Simulation summary

According to PBE0@PBE, Mg2CaSb2 (P-3m1) ((10-10) biaxial strain, ε = +1.2%) has a theoretical band gap of 1.92 eV.
According to rev-vdW-DF2, AlB3N4 (Pm) has a theoretical band gap of 2.75 eV.
At the PBE0 level, Al3Ga2In2P7 (I-4m2) shows a theoretical band gap of 2.91 eV.
At the DFT-PBEsol level, PtSnSe4 (P3m1) (with the lattice vectors of SnPtS4) shows a theoretical band gap of 0.00 eV.
According to HSE06@PBE, In2Al3NP4 (Cm) (+2% biaxial strain in the (010) plane) has a theoretical band gap of 1.03 eV.
At the vdW-DF2 level, Hf8O13 (R-3) shows a theoretical band gap of 0.58 eV.
Measurements on unstrained Ag5SbS4 (stephanite, Cmc21) find a band gap of 1.62 eV (powder, diffuse reflectance spectroscopy). At the HSE06@PBE level, Ag5SbS4 (Cmc2_1) ((010) biaxial strain, ε = +2%) shows a theoretical band gap of 1.31 eV.
According to DFT (LDA), Bi3SbS3Te3 (R3m) (-1% uniaxial strain along [1-100]) has a theoretical band gap of 0.41 eV.
According to HSE03, orthorhombic CoYO3 has a theoretical band gap of 2.85 eV.
According to DFT (LDA), TiZrPb2O6 (P4mm) (-1% strain applied along the [110] axis) has a theoretical band gap of 1.64 eV.
Measurements on unstrained AlP (sphalerite, F-43m) find a band gap of 2.5 eV (298 K). At the GW (G0W0@PBE) level, B3 AlP ((001) biaxial strain, ε = -2%) shows a theoretical band gap of 2.13 eV.
According to HSE06@PBE, CsKAgLaCl6 (F-43m) has a theoretical band gap of 5.28 eV.
In experiments on unstrained ZnO (wurtzite, P63mc), the band gap is 3.44 eV (direct, low temperature). At the GW (G0W0@PBE) level, B4 ZnO (+3% uniaxial deformation along [0001], cell otherwise fixed) shows a theoretical band gap of 1.87 eV.
At the rVV10 level, ScMnBC (P4mm) shows a theoretical band gap of 0.00 eV.
According to DFT-PBE, rock-salt MgS (Fm-3m) has a theoretical band gap of 2.77 eV.
According to PBE+D3(BJ), Sb4SeS (P-3m1) (with the lattice vectors of Bi4SeS) has a theoretical band gap of 0.00 eV.
According to PBE0@PBE, Cd2Mg2SeTe3 (Fmm2) has a theoretical band gap of 2.75 eV.
According to DFT-PBE, AlGaTi2 (Pmmm) (+2% equibiaxial strain in (001), other strain components zero) has a theoretical band gap of 0.00 eV.
At the DFT-PBE level, L10 AgAu ((100) biaxial strain, ε = +1%) shows a theoretical band gap of 0.00 eV.
Experiment gives unstrained GeO2 (hexagonal, quartz type, P3121) a band gap of 6.6 eV. According to PBE0@PBE, alpha-quartz GeO2 ((11-20) biaxial strain, ε = +0.75%) has a theoretical band gap of 5.80 eV.
At the WC level, Zn3CaSe4 (Amm2) shows a theoretical band gap of 1.16 eV.
According to HSE03, Al3NPAs (P3m1) (on the lattice of Ga3NPAs) has a theoretical band gap of 0.00 eV.
At the LDA (VWN) level, Al3NiRu (I4mm) shows a theoretical band gap of 0.00 eV.
In experiments on unstrained ZrN (NaCl type, Fm-3m), the band gap is 0 eV (a metal, no gap). According to DFT-r2SCAN, ZrN (P6_3/mmc) (+1.6% equibiaxial strain in (0001), other strain components zero) has a theoretical band gap of 0.00 eV.
According to HSE06@PBE, Al4As3Sb (Cm) has a theoretical band gap of 1.62 eV.
According to DFT-PBE, CaKI3 (P4/mbm) has a theoretical band gap of 3.64 eV.
According to PBE+D3(BJ), Zn2CdMgO4 (Pm) has a theoretical band gap of 0.89 eV.
According to DFT-PBEsol, Pb2PNbO6 (Pmm2) (with the lattice vectors of Pb2AsNbO6) (remark: doubtful: the gap is so narrow that the bands may be crossed or inverted) has a theoretical band gap of 0.03 eV.
At the DFT-r2SCAN level, half-Heusler BiPtDy ((001) biaxial strain, ε = -0.5%) shows a theoretical band gap of 0.00 eV.
When AlLaO3 (R-3c) at ambient pressure is measured, the band gap is 5.6 eV (single crystal, optical measurement). According to DFT (LDA), AlLaO3 (I4/mcm) (under an applied pressure of 9 GPa) has a theoretical band gap of 3.54 eV.
At the DFT-r2SCAN level, Al2CuAg2 (I4/mmm) (with the lattice vectors of Co2CuAl2) shows a theoretical band gap of 0.00 eV.
According to DFT-PBE, Al3Ga3Fe2 (P2/m) has a theoretical band gap of 0.28 eV.